Within vdW-DF-C09, CaCdZnS3 [P3m1] (+2% biaxial strain in the (0001) plane) is found to have a strain energy per atom of 5.011 meV per atom and a half-trace of the in-plane stress tensor (compression negative) of 1.592 GPa.
HfTi2NbSi8 [Pm] was studied in WC, where its DOS near E_F (about ±0.4 eV) equals 0.374 states/eV per atom.
Ge2Si3C3Sn2 [P3m1] was studied in r²SCAN+rVV10 (remark: doubtful: it includes the strain energy of another functional's geometry), where its formation energy from the elements equals 0.40 eV per atom.
CsSrCl3 [Cm] (-0.75% uniaxial strain along [100]) was studied in optB88-vdW (remark: doubtful), where its hole eff. mass (directional harmonic avg.) equals 2.109 m_e, its strain energy per atom equals 0.148 meV per atom and its uniaxial stress σ (positive in tension) equals -0.179 GPa.
Within PBE, PtIrSi [F-43m] is found to have a DOS near E_F (about ±0.2 eV) of 0.309 states/eV per atom and an average Fermi velocity of 10.07 10⁵ m/s.
Within PBE, WMo [Cmme] is found to have a volume of 16.0 Å3/atom.
Ag2Nb2O3Se3 [R3] was studied in HSE06, where its calculated bandgap equals 0.00 eV.
In experiments on GaTaO4 (P2/c), the band gap is 4.61 eV (powder, diffuse reflectance). GaTaO4 [P3_121] was studied in rSCAN, where its calculated bandgap equals 5.30 eV.
CuMnO2 [C2/m] was studied in r²SCAN (remark: not the ground state), where its calculated bandgap equals 0.15 eV.
A 2D form of HfS2 was studied in HSE06, where its valence band maximum below the vacuum level equals 6.89 eV.
pyrochlore La2Ti2O7 [Fd-3m] (+2% biaxial strain in the (001) plane, other dimensions held) was studied in r²SCAN (remark: without LO-TO splitting), where its highest phonon wavenumber at q = 0 (without LO–TO splitting) equals 686 cm⁻¹.
ordered Hf0.5Zr0.5O2 [P-4m2] (+1.6% biaxial strain in the (001) plane) was studied in LDA, where its calculated minimum direct band gap equals 3.938 eV.
Measurements on BiAsO4 (phase not stated) find a formation enthalpy of -795.21 kJ/mol (298.15 K). Within PBE+D3, BiAsO4 [I-4] (remark: doubtful: it includes the strain energy of another functional's geometry) is found to have a formation energy from the elements of -1.11 eV per atom.
Within SevenNet-0 (machine-learned potential), In2GaP3 [Imm2] is found to have a formation energy from the elements of -0.27 eV per atom.
In the lab, Pt3Pb (Pm-3m) shows a volume of 16.71 Å³/atom (diffraction). Within CHGNet 0.3.0 (machine-learned potential), L12 Pt3Pb [Pm-3m] is found to have a volume of 17.6 Å3/atom.
Sr2ZrPbO6 [P4mm] (on the lattice of Sr2ZrTiO6) was studied in PBE, where its calculated minimum direct band gap equals 2.060 eV.
ReSSe [P6_3mc] was studied in PBE+D3(BJ), where its formation energy from the elements equals -0.25 eV per atom.
Experimentally, TlGaSe2 (C2/c) has a band gap of 1.93 eV (indirect). Within HSE06@PBE, TlGaSe2 [I4/mcm] is found to have a calculated bandgap of 0.96 eV.
Within r²SCAN, Mn5FeSi2 [Amm2] is found to have a formation energy from the elements of -0.17 eV per atom.
A 2D form of TiMoSe4 (on the lattice of WMoSe4) was studied in HSE06 (remark: doubtful: this k-mesh is coarse for a metal), where its E_vac − E_F equals 5.74 eV.
NaCu2 [Fd-3m] was studied in PBEsol, where its Poisson's ratio (Voigt–Reuss–Hill average) equals 0.272, its v_L (polycrystal) equals 4.694 km/s, its S-wave velocity of the polycrystalline material equals 2.626 km/s and its Debye temperature from elastic constants equals 352.8 K.
In experiments on unstrained SiC (3C, F-43m), the band gap is 2.39 eV (298 K). SiC [F-43m] (on the lattice of GeC) was studied in LDA, where its calculated bandgap equals 1.46 eV.
Within PBE, ZnSnCTe [I212121] is found to have a volume of 22.4 Å3/atom.
WC-type VN was studied in PET-OMAD-S (machine-learned potential), where its lowest ω_opt(Γ) (< 0 if imaginary) equals 578.1 cm⁻¹.